First-principles data

We ran SevenNet-0 (machine-learned potential) on brookite titania (under biaxial strain of +1.5% in the (100) plane) and found that its energy relative to the unstrained cell is 3.699 meV/atom and its mean in-plane stress, positive in tension is 3.502 GPa.
When GeSi2 (Imm2) is calculated with PW91 (remark: without LO-TO splitting), the highest zone-center phonon is 469 cm-1.
We ran PBEsol on CdPb3S4 (R-3m) and found that its calculated smallest direct gap is 0.617 eV.
When β-lead difluoride ([110]–[001] shear strain: +4.5%) is calculated with GW (G₀W₀@PBE), the calculated smallest direct gap is 6.506 eV. Measurements on unstrained PbF2 (Fm-3m) find a band gap of 5.84 eV (298 K, reflectance).